Calculations on Ti2CrN (space group P-3m1) (on the lattice of Hf2CrN) with DFT-PBEsol yield a net spin moment of 0.0 μ_B/atom.
With DFT (r2SCAN), we obtain for CaMnAgGe₂ (space group F222) a net spin moment of 0.8 μ_B/atom.
Measurements on FeGe (cubic B20, P213) find a saturation moment per atom of 0.5 μB. With hybrid DFT (HSE06), we obtain for hexagonal FeGe a net spin moment of 1.4 μ_B/atom.
Experimentally, unstrained CrPt3 (Cu3Au type, Pm-3m) has a saturation moment per atom of 0.545 μB (0 K, ordered state). With DFT-PBEsol, we obtain for L12 CrPt₃ (space group Pm3̄m) (-0.75% biaxial strain in the (001) plane) a net spin moment of 0.7 μ_B/atom.
With AM05, we obtain for V₂AlZn₅ (space group C222) a net spin moment of 0.5 μ_B/atom.
Calculations on BaSrCaFeO₅ (space group Imm2) with r2SCAN+rVV10 yield a net spin moment of 0.3 μ_B/atom.
Calculations on FeNi₂Te₄ (space group C2/m) (+3% biaxial strain in the (001) plane, other dimensions held) with BLYP yield a net spin moment of 0.3 μ_B/atom.
With DFT (r2SCAN), we obtain for ZrWCoSi₂ (space group F222) a net spin moment of 0.4 μ_B/atom.
Calculations on MgRuO₄F (space group C2/m) with DFT (r2SCAN) yield a net spin moment of 0.1 μ_B/atom.
Calculations on B2 NiMn (+1.6% uniaxial strain along [110]) with DFT-PBEsol yield a net spin moment of 2.1 μ_B/atom.
Calculations on MnAl (space group P4/mmm) (at 5 GPa) with DFT-PBEsol yield a net spin moment of 0.9 μ_B/atom.
With optB88-vdW, we obtain for K2MoOF5 (space group I4mm) a net spin moment of 0.1 μ_B/atom.